Calculated properties

GFN1-xTB (tight binding) gives GaP (R3̄m, no. 166) (+2.4% equibiaxial strain in (0001)) a cell volume per atom of 24 A^3/atom. When unstrained GaP (F-43m) is measured, the volume is 20.24 Å³/atom (diffraction).
SevenNet-l3i5 (machine-learned potential) predicts that pyrochlore Y₂Mn₂O₇ (+0.75% equibiaxial strain in (001)) has a cell volume per atom of 12 A^3/atom. As measured, unstrained Y2Mn2O7 (Fd-3m) has a volume of 11.03 Å³/atom (diffraction).
DFT-PBE gives BaTi2HfO6 (R32) a total magnetic moment per atom of 0.2 μB per atom.
PBE+D3(BJ) gives Hf₄ZrSe₁₀ (P3̄m1, no. 164) (+1.2% equibiaxial strain in (0001)) a cell volume per atom of 25 A^3/atom.
rev-vdW-DF2 predicts that SiSbAsO₇ (P6₃, no. 173) (under 5 GPa) has a CBM effective mass of 0.46 m₀.
PET-MAD-S 1.6 (machine-learned potential) gives cubic double perovskite Sr₂MgWO₆ (+1.2% equibiaxial strain in (001)) a cell volume per atom of 13 A^3/atom.
PET-OMat-S+D3(BJ) (machine-learned potential) gives CsNaMnH₆ (F4̄3m, no. 216) (remark: without LO-TO splitting) a highest optical phonon frequency at Γ of 1715 cm⁻¹.
GW (G0W0 from PBEsol) predicts that cubic BaZrO3 (Pm-3m) (-1.2% uniaxial strain along [111]) has a theoretical direct band gap of 4.879 eV. When unstrained BaZrO3 (cubic perovskite, Pm-3m) is measured, the smallest direct gap is 5.3 eV (Γ-Γ).
DFT-PBE gives Ni₃Sn₂Sb₂ (C2/m, no. 12) (+1% equibiaxial strain in (001)) a cell volume per atom of 19 A^3/atom.
DFT-PBEsol gives CuBiS₂ (P3m1, no. 156) a unit-cell parameter a of 3.819 Å, a lattice parameter c of 7.131 Å, a ρ of 6.208 g/cc, an average nearest-neighbour interatomic distance of 2.381 Å, a smallest first-neighbour distance of bismuth of 2.757 Å and a largest Bi–ligand distance in the first coordination shell of 2.766 Å. Experimentally, CuBiS2 (emplectite, Pnma) has a density of 6.38 g/cm³.
DFT-PBE gives Ca₂TiSnO₆ (P4/mmm, no. 123) a cell volume per atom of 13 A^3/atom.
DFT-r2SCAN predicts that Ru₃NiCuAl₃ (Amm2, no. 38) (+0.5% equibiaxial strain in (001)) has a DOS near E_F (about ±0.2 eV) of 0.893 states/eV per atom.
DFT-PBEsol predicts that Zr₂GeSiO₈ (P4̄m2, no. 115) (-1.5% equibiaxial strain in (100)) has a lattice parameter c of 8.265 Å, a ρ of 2.348 g/cc, an average nearest-neighbour interatomic distance of 1.721 Å, a smallest first-neighbour distance of germanium of 1.732 Å, a largest Ge–ligand distance in the first coordination shell of 1.733 Å and a strain along the (100) plane normal of 2.025 %.
DFT-PBEsol gives rutile SnO₂ (remark: doubtful: it includes the strain energy of another functional's geometry) a formation energy of -1.7 eV/atom. Experiment gives it a formation enthalpy of -580.7 kJ/mol (tetragonal, 298 K).
PBE+D3 predicts that MgCdZn₂O₄ (Pm, no. 6) (+2% [001] uniaxial strain) has a theoretical E_g of 0.7 eV.
DFT-PBEsol gives HgTe (P3₂21, no. 154) (under 1 GPa) a cell volume per atom of 29 A^3/atom. As measured, HgTe (F-43m) at ambient pressure has a volume of 33.70 Å³/atom (diffraction).
DFT-PBEsol gives α-Li₂O (+1.6% biaxial strain in (111), no Poisson relaxation) an ε_s of 8. Measurements on unstrained Li2O (Fm-3m) find a static permittivity of 8.1 (single crystal, 298 K).
PET-MAD-S 1.6 (machine-learned potential) gives In3Ga3As5Sb (Cm) a Θ_D (elastic) of 263.0 K.
DFT-PBE gives MgZnAl4O8 (Cm) (+1.5% biaxial strain in the (001) plane, other dimensions held) an E(ε) − E(0) of 5.194 meV/atom and a direction-averaged in-plane stress σ_ip (positive for tension) of 5.720 GPa.
DFT-HSE06 gives zinc-blende AlP (F4̄3m, no. 216) a theoretical direct band gap of 4.150 eV. In the lab, AlP (F-43m) shows a smallest direct gap of 3.62 eV (zincblende, 298 K).
HSE06@PBE gives GaAlS3 (Cm) a theoretical direct band gap of 2.351 eV.
DFT-PBE predicts that orthorhombic NiGe (+2.25% shear deformation between [001] and [010]) has an average nearest-neighbour interatomic distance of 2.356 Å, a smallest first-neighbour distance of nickel of 2.356 Å and a largest Ni–ligand distance in the first coordination shell of 2.866 Å.
SCAN predicts that Si₃Ge₅ (P4̄3m, no. 215) has a cell volume per atom of 22 A^3/atom.
DFT-PBEsol gives a 2D sheet of Sn₂Ge₂S₄TeSe₃ a unit-cell parameter a of 7.153 Å, a unit-cell edge length b of 12.70 Å, an average nearest-neighbour interatomic distance of 2.530 Å, a height difference Δz between the highest and lowest atoms of 3.328 Å and a largest Ge–ligand distance in the first coordination shell of 2.734 Å.